| Formula | Symmetry | Case | Method | Remark | Computed electronic band gap [eV] | experimental value |
|---|---|---|---|---|---|---|
| epsilon-NbN | P63/mmc, #194 | under 6 GPa | HSE06 | - | 0.00 | NbN (Fm-3m) at ambient pressure: band gap = 0 eV (a metal, no gap) |
| AlGa4NP4 | R3m, #160 | (0001) plane strained biaxially by -4.5%, remaining dimensions unchanged | LDA | doubtful: the gap is so narrow that the bands may be crossed or inverted | 0.02 | - |
| Pb2SnSTe2 | I4/mmm, #139 | - | TASK | - | 0.98 | - |
| BaSiO3 | P212121, #19 | -1.2% biaxial strain parallel to (100) | HSE06 | - | 6.38 | - |
| GaB3N2As2 | P-6m2, #187 | in the AlB3N2As2 lattice | HSE06 | - | 0.00 | - |
| Cd2Zn3SeSTe3 | Cm, #8 | Cm-type order, 67% pairs of dissimilar atoms | HSE06 | - | 1.03 | - |
| LaRu2GeSi | I4mm, #107 | +2.25% biaxial strain parallel to (001) | PBEsol | - | 0.00 | - |
| Heusler Ni2CuSn | - | -1% biaxial strain parallel to (111) | HSE06 | - | 0.00 | - |
| C18H14O2Se2 | P-1, #2 | - | mBEEF | - | 1.02 | - |
| La2Mo4O15 | P21/c | +1% biaxial strain in the (001) plane | r2SCAN0+SOC | - | 5.76 | - |
| Y2ZnIn | Amm2, #38 | - | HSE06 | - | 0.00 | - |
| C2H4O2SSe | Pc, #7 | under 1.5 GPa | HSE06+D3(BJ) | - | 4.19 | - |
| SnH2F2 | C2/c | - | LDA | - | 4.75 | - |
| Ru5InAl4 | P4/mmm, #123 | - | PBEsol | - | 0.00 | - |
| Au3AgSn3 | Cm, #8 | (100) plane strained biaxially by +1%, remaining dimensions unchanged | PBEsol | - | 0.00 | - |
| C6H8Al2O4 | P-1, #2 | under uniaxial strain of +2% in the [001] direction | B1WC | - | 3.85 | - |
| MoSe2 | C2/m, #12 | +2.25% biaxial strain parallel to (100) | LDA | - | 0.00 | unstrained MoSe2 (2H, P63/mmc): band gap = 1.16 eV (single crystal, 300 K, FTIR transmission) |
| Cd2Zn2Se3Te | C2, #5 | +1% biaxial strain parallel to (001) | GW (G₀W₀@r2SCAN) | - | 1.64 | - |
| Hf6NiAs2 | P-62m | on the lattice of Ti6NiAs2 | r2SCAN | - | 0.00 | - |
| HfTiGe2O8 | Imm2 | +1.5% biaxial strain in the (001) plane, other dimensions held | HSE12s | - | 3.76 | - |
| NaHg2GaS4 | I-42m | - | HSE06 | - | 1.76 | - |
| TaVSi2As2 | P4mm | +1.2% biaxial strain in the (110) plane | r2SCAN+SOC | - | 0.00 | - |
| CuAg3Hg2Si2S8 | P1 | at 1 GPa | HSE06 | - | 1.73 | - |
| Na4CuBr5 | R3m, #160 | - | PBEsol | - | 1.14 | - |
| MgCdZn4O6 | P3m1, #156 | - | evGW@r2SCAN | - | 2.16 | - |
| BaMn2PSb | I4mm, #107 | in the ferromagnetic phase | PBEsol+SOC | - | 0.00 | - |
| WTiS2Se2 | P-6m2 | -2.4% biaxial strain in the (0001) plane | GFN1-xTB (tight binding) | doubtful: it relaxed to a cell whose proportions differ from the given one's by over 8% | 0.00 | - |
| Cs2TlAlCl6 | Fm-3m, #225 | (111) plane strained biaxially by +1.5%, remaining dimensions unchanged | DD-PBE0 | - | 6.14 | - |
| HfCuGa | Pnma, #62 | - | PBEsol | - | 0.00 | - |
| BaNiS3 | P63/mmc | - | PBEsol+DMFT | - | 0.25 | - |
| Ta2MoTe6 | C2/m, #12 | - | LDA | - | 0.00 | - |
| Ga4Bi2SeS | I-4m2, #119 | - | HSE06 | - | 0.00 | - |